Calculated properties

| Formula | Symmetry | System | Theory | Remark | Result | expt. |
|---|---|---|---|---|---|---|
| Cl4O4Sc3V | Fmm2 | - | rVV10 | - | total magnetic moment per atom 0.2 μ_B/atom | - |
| Sr3Sc2O5Te | P4/mmm | - | DFT (r2SCAN) | - | heat of formation -3.2 eV atom⁻¹ | - |
| AgCuSn8 | C222 | - | DFT (PBEsol) | - | bulk modulus B0 60 GPa | - |
| Cu2GeLa6Se14Si | P3 | -2.4% [1-100] uniaxial strain | DFT (r2SCAN) | - | calculated minimum direct energy gap 1.741 eV | - |
| NbMo5Pt2 | P-4m2 | - | PBEsol+DMFT | - | max. long-lived d moment (PM state) 0.175 μ_B; max. d-shell μ_inst 1.784 μ_B; quasiparticle mass enhancement 1.132 | - |
| F4Ti | Fdd2 | - | DFT (r2SCAN) | without LO-TO splitting | highest Γ-point phonon frequency 754 cm^-1 | - |
| VTaC2 | R-3m | - | DFT (PBEsol) | - | volume 10 Å3/atom | - |
| CdMg2O4Zn | R-3m | at a pressure of 15 GPa | DFT (r2SCAN) | - | relative volume change -7.324 % | - |
| Al6As5Sb | P3m1 | - | DFT (PBEsol) | without LO-TO splitting | highest Γ-point phonon frequency 381 cm^-1 | - |
| Al6As3PSb2 | P-4m2 | - | PET-OMat-S (machine-learned potential) | - | elastic stiffness c44 44.64 GPa; Voigt-Reuss-Hill Poisson ratio ν_VRH 0.262; hardness (Vickers, empirical estimate) 5.280 GPa; polycrystalline longitudinal sound velocity 5.456 km/s; transverse elastic wave velocity in the polycrystal 3.100 km/s; θD from elastic constants 350.2 K | - |
| Ca2ScSe3 | Immm | - | MS-PBEl | - | volume 25 Å3/atom | - |
| As3BIn3Sb | Pmm2 | - | sX-LDA | - | calculated energy gap 0.0 eV | - |
| Hg2Se4TeZn3 | R3m | +1% (0001) biaxial strain | Hartree-Fock | - | calculated energy gap 6.2 eV | - |
| AgGa2LiS4 | I-42m | +2.4% (001) biaxial strain | hybrid DFT (HSE06) | without LO-TO splitting | highest Γ-point phonon frequency 376 cm^-1 | - |
| SrMoF6 | C2/m | +0.75% biaxial strain in the (100) plane | DFT (r2SCAN) | doubtful: it relaxed to a cell whose proportions differ from the given one's by over 8% | total magnetic moment per atom 0.2 μ_B/atom | - |
| Hg4MgSSe4 | R3m | - | PET-OMAD-S (machine-learned potential) | without LO-TO splitting | highest Γ-point phonon frequency 289 cm^-1 | - |
| MoS8WZn2 | P2 | - | r2SCAN+rVV10 | - | highest Gamma-point phonon wavenumber of the calculated cell 455.4 cm^-1; enthalpy of mixing ΔH_mix from the P2/c end members ZnMoS4 and ZnWS4 -0.130 meV/atom | - |
| Ru3V | P63/mmc | - | DFT (PBEsol) | - | heat of formation -0.1 eV atom⁻¹ | - |
| CdScZnZr | I4/mmm | keeping the YZrZnCd lattice | PET-MAD-S 1.6 (machine-learned potential) | - | lowest ω_opt(Γ) (< 0 if imaginary) 63.89 cm^-1 | - |
| hcp Cd | - | at a pressure of 6 GPa | DFT (r2SCAN) | doubtful: the k-mesh, or the interpolation on it, may be too coarse | lowest ω_opt(Γ) (< 0 if imaginary) 59.18 cm^-1; phonon-limited basal-plane resistivity at 300 K 8.145 μΩ-cm; 300 K lattice-scattering resistivity along c 4.749 μΩ-cm; e-ph coupling constant 0.383; conduction-electron mean free path at 300 K 17.84 nm | Cd (hcp, P63/mmc) at ambient pressure: resistivity 7.79 μΩ cm (along c, 298 K), electron–phonon coupling constant 0.38; Cd (hexagonal, P63/mmc) at ambient pressure: resistivity 6.8 μΩ cm (single crystal, in the basal plane, 293 K) |
| AgAlAu2 | R-3m | - | MACE-MPA-0 (machine-learned potential) | - | bulk modulus B0 84 GPa | - |
| Br6Li2NaSb | R-3 | keeping the NaLi2AsBr6 lattice | r2SCAN+D3(BJ)-ATM | without LO-TO splitting | highest Γ-point phonon frequency 291 cm^-1 | - |
| B3P2Sb | Imm2 | at 4 GPa | DFT (LDA) | - | calculated minimum direct energy gap 0.790 eV | - |
| In2Pd | I4/mcm | - | DFT (PBEsol) | - | bulk modulus B0 92 GPa | - |
| AlMgSc2 | Fm-3m | - | DFT (LDA) | - | volume 20 Å3/atom | - |
| MgCu2In2S5 | Cm | +1.5% biaxial strain in the (010) plane | HSE03 | - | volume 22 Å3/atom | - |
| Al4YZr | F-43m | - | DFT (PBEsol) | - | Voigt-Reuss-Hill Poisson ratio ν_VRH 0.179; polycrystalline longitudinal sound velocity 7.001 km/s; transverse elastic wave velocity in the polycrystal 4.376 km/s; θD from elastic constants 542.4 K | - |
| CrC | Fm-3m | - | optB88-vdW | - | volume 9 Å3/atom | - |
| CrAu8 | I4/mmm | - | PBEsol+SOC | - | D(E) averaged from about 0.2 eV below to about 0.2 eV above EF 0.382 states/eV per atom; maximum spin magnetic moment on a single atom 3.597 μ_B; magnitude of the largest atomic orbital magnetic moment 0.027 μ_B | - |
| S5SeSnTi2 | P3m1 | - | SCAN+rVV10 | - | heat of formation -1.2 eV atom⁻¹ | - |
| MgSn2Y | P4/mmm | - | DFT (PBEsol) | - | elastic stiffness c13 44.14 GPa; elastic stiffness c33 110.7 GPa; elastic stiffness c44 29.33 GPa; Drude plasma energy ħω_p averaged over directions 6.415 eV; free-carrier plasma energy in the ab plane 6.829 eV; bare c-axis plasma frequency ωp,c 5.495 eV | - |
| D019 MoCo3 | P63/mmc | - | DFT (r2SCAN) | - | volume 11 Å3/atom | volume 11.69 Å³/atom (diffraction) |